Computed values

Compound  Symmetry  Case  Method  Remark  Result  lab value
InAl3P4  P3m1  neutral In vacancy, 32-atom cell, from the pure elements  PET-OMat-S+D3(BJ) (machine-learned potential)  -  E_f 3.8 eV  -
MnBr2  C2/m  -  rVV10  doubtful: it relaxed to a cell whose proportions differ from the given one's by over 8%  max. atomic spin moment m_s 4.381 μ_B  MnBr2 (trigonal, P-3m1): ordered moment = 5 μB (for Mn, 1.35 K)
orthorhombic CoNiCu  Imm2  (010)-oriented surface, 5.3 Å thick film  PET-OMat-S (machine-learned potential)  -  specific surface energy 2.2 J m⁻²  -
orthorhombic ordered CdSe0.6Te0.4  Imm2  (100)-oriented surface, 4.5 Å thick film  GGA-PBE  -  EA 3.7 eV  -
In6PAs5  P3m1  neutral As vacancy (site 2 of 5), 36-atom cell, from the pure elements  PET-OMat-S (machine-learned potential)  -  E_f 2.2 eV  -
tetragonal Fe2PtPd  I4/mmm  (100)-oriented surface, 7.6 Å thick film  GGA-PBEsol  -  ⟨d_NN⟩ 2.591 Å; vertical distance between the film's topmost and bottommost nuclei 5.810 Å; smallest interatomic separation 2.576 Å  -
RbC2N3  -  (100) film, approximately 9 Å thick  GGA-PBEsol  -  IP 6.3 eV  -
rhombohedral Tl3AsSe3  R3m  (11-20)-oriented surface, 9.7 Å thick film  GGA-PBEsol  -  ⟨d_NN⟩ 2.663 Å; vertical distance between the film's topmost and bottommost nuclei 8.559 Å; smallest interatomic separation 2.378 Å  -
monoclinic Sr2HfNbO6  P21/c  -  SevenNet-0 (machine-learned potential)  -  atomic volume 14 Å^3/atom  -
geikielite (MgTiO3)  R-3  (0001) surface, 18.5 Å film  HSE03  -  theoretical electronic band gap 5.0 eV  bulk MgTiO3 (geikielite, R-3): band gap = 3.7 eV
β-Ge3N4  -  (0001)-oriented surface, 7.7 Å thick film  HSE06@PBE  -  IP 6.8 eV  -
TiH2  -  (101) film, about 8 Å thick, with O for the outermost H  GGA-PBEsol  -  E_vac − E_F 4.9 eV  -
ZrTa3C4  Pm-3m  neutral C vacancy (next to 4 Ta and 2 Zr), 32-atom cell, from the pure elements  PET-MAD-S 1.6 (machine-learned potential)  -  E_f 0.9 eV  -
rhombohedral ordered Cd0.5Hg0.5S0.5Te0.5  R3m  neutral vacant mercury site, 28-atom supercell, referenced to the pure elements  PBE+D3(BJ)  doubtful: it includes the strain energy of another functional's geometry  E_f 2.0 eV  -
orthorhombic ordered Mg0.5Hg0.5F2  Cmmm  neutral lithium at an interstitial site, -0.8% equibiaxial strain parallel to (100) ({110} of the underlying tetragonal lattice), 24-atom simulation cell, pure elements as reservoirs  SevenNet-0 (machine-learned potential)  -  E_f -3.3 eV  -
tetragonal ordered ZnSe0.5Te0.5  P-4m2  -  r2SCAN meta-GGA  -  unit-cell parameter a 4.173 Å; cell length c 5.876 Å; density 5.474 g/cm³; ⟨d_NN⟩ 2.522 Å; average distance between Te and its 4 nearest neighbours 2.615 Å  -
tetragonal LiSbTe2  P-421m  -  SevenNet-0 (machine-learned potential)  doubtful: it relaxed to a cell whose proportions differ from the given one's by over 8%  atomic volume 31 Å^3/atom  -
orthorhombic GaTeCl  Pnnm  sheet, 1 monolayer  r²SCAN+D3(BJ)-ATM  -  IP 6.8 eV  -
rhombohedral CdSiAs2  R3m  -  DFT-LDA  doubtful: it includes the strain energy of another functional's geometry  formation energy from the elements 0.1 eV per atom  CdSiAs2 (I-42d): formation enthalpy = -74.5 kJ/mol
2H beta-GaSe  -  sheet, 3-layer slab  PBE+D3(BJ)  -  IP 5.3 eV  GaSe (P-6m2): ionisation energy = 5.4 eV (ultraviolet photoemission in ultrahigh vacuum)
triclinic Fe2PdNiSb12  P-1  neutral nickel on the iron site (site 1 of 2), 32-atom simulation cell  GGA-PBEsol  -  net μ_spin per cell 0.062 μ_B; max. atomic spin moment m_s 0.020 μ_B  -
trigonal LiMg2  P-3m1  lead on the magnesium site (next to 12 Mg), 1 out of 16  GGA-PBE  doubtful  density of states within about 0.4 eV of the Fermi energy 0.392 states/eV per atom  -
trigonal GaAl5N6  P31m  neutral vacant nitrogen site (site 2 of 3), 36-atom simulation cell  r2SCAN meta-GGA  -  average outward displacement of the defect's nearest neighbors -0.026 Å; maximum change in position of a host atom 0.061 Å  -
tetragonal Li3Cl2I  I4/mmm  (100)-oriented surface, 5.8 Å thick film  DFT-LDA  doubtful: the cell's symmetry or starting geometry may have kept it from a lower structure  specific surface energy 0.3 J m⁻²  -